DFT results

LaBiO2Br2 in P4mm was studied in DFT (PBEsol), where its volume per atom equals 20.6 Å³/atom.
Within HSE12s, B20 NiSi is found to have a volume per atom of 11.0 Å³/atom. Measurements on NiSi (Pnma) find a volume of 12.09 Å³/atom (diffraction).
Al6PSb5 in Pmm2 was studied in DFT (PBEsol), where its conduction-band effective mass equals 0.22 m₀.
Within DFT (PBEsol), HfScCu in P4/mmm (remark: doubtful: the average over energy may be far from the value at the Fermi level itself, and can even change the other way) is found to have a density of states within about 0.2 eV of the Fermi energy of 1.408 states/eV per atom.
Within r2SCAN+rVV10, Au2ZnSiS4 in Pmn21 (-1.2% biaxial strain in the (001) plane) is found to have a volume per atom of 20.2 Å³/atom.
Within r2SCAN meta-GGA, In2Ga5P3Sb4 in R3m is found to have a volume per atom of 26.7 Å³/atom.
Within DFT (PBEsol), Mg2GeSi in Amm2 (remark: doubtful) is found to have a mean magnitude of the group velocity on the Fermi surface of 7.499 10⁵ m/s.
Within HSE06+D3, SO2Cl2 in Fdd2 (remark: doubtful: it relaxed to a cell whose proportions differ from the given one's by over 8%) is found to have a theoretical energy gap of 5.93 eV.
Within DFT (PBEsol), TaNb2Rh3 in P4/mmm is found to have a density of states within about 0.2 eV of the Fermi energy of 0.793 states/eV per atom, a Voigt–Reuss–Hill shear modulus of 89.15 GPa, a Hill-averaged Young's modulus of 238.9 GPa, an elastic tensor component C11 of 400.3 GPa, an elastic tensor component C12 of 146.9 GPa and an elastic tensor component C13 of 183.9 GPa.
LaYO2Te in I4mm was studied in PET-OMat-S (machine-learned potential), where its volume per atom equals 21.0 Å³/atom.
CdHg3ZnSe5 in Imm2 (under 8 GPa) was studied in PET-OMAD-S (machine-learned potential), where its lowest zone-center optical phonon frequency (negative if imaginary) equals -32.28 1/cm.
Within PET-OMAD-S (machine-learned potential), Cd3HgS2Se2 in Pmm2 is found to have a Voigt–Reuss–Hill shear modulus of 14.68 GPa, a Hill-averaged Young's modulus of 40.43 GPa, a Voigt-Reuss-Hill Poisson ratio ν_VRH of 0.377, a polycrystalline P-wave velocity of 3.535 km/s, a vt (polycrystal) of 1.571 km/s and a Debye temperature from elastic constants of 177.0 K.
NbAs in I4_1md (-1.2% equibiaxial strain in (100)) was studied in PET-MAD-S 1.6 (machine-learned potential), where its volume per atom equals 17.3 Å³/atom. In the lab, unstrained NbAs (I41md) shows a volume of 17.39 Å³/atom (diffraction).
Within OFR2, Ag3InGa2O6 in C2/m is found to have a volume per atom of 12.8 Å³/atom.
TiPtHg in P4/nmm was studied in HSE06 hybrid DFT, where its lowest zone-center optical phonon frequency (negative if imaginary) equals 46.43 1/cm.
YScAg2S4 in Cmm2 was studied in HSE12s, where its B0 equals 73 GPa.
Within r2SCAN meta-GGA, Cu5Si in R32 is found to have a theoretical energy gap of 0.00 eV.
PbCd4Te2Se3 in Cm was studied in SCAN (remark: doubtful: it includes the strain energy of another functional's geometry), where its ΔE_mix vs. Imm2 PbCd4Te5 and Imm2 PbCd4Se5 equals -0.841 meV per atom.
Within PET-OMAD-S (machine-learned potential), CdHgZn2S4 in P-42m is found to have a formation enthalpy of -0.60 eV atom⁻¹.
Within DFT (PBEsol), Sr2PtAu3 in R-3m is found to have a density of states within about 0.2 eV of the Fermi energy of 0.514 states/eV per atom, a Voigt–Reuss–Hill shear modulus of 27.74 GPa, a Hill-averaged Young's modulus of 75.92 GPa, an elastic tensor component C11 of 122.8 GPa, an elastic tensor component C12 of 83.68 GPa and an elastic tensor component C13 of 73.54 GPa.
NiPd3Zn4As4 in P-43m was studied in LAK, where its density of states within about 0.4 eV of the Fermi energy equals 0.311 states/eV per atom.
Within r2SCAN+D3(BJ)+SOC, Heusler HfPd2Sn (-0.8% equibiaxial strain in (001)) is found to have a volume per atom of 17.4 Å³/atom.
Within PET-OMAD-S+D3(BJ) (machine-learned potential), Cs2LiAlCl6 in Fm-3m (+0.75% equibiaxial strain in (111)) is found to have a volume per atom of 23.7 Å³/atom.
Within r2SCAN+D3(BJ), AlSeCl7 in P1 (under 4 GPa) is found to have a lowest zone-center optical phonon frequency (negative if imaginary) of 63.74 1/cm.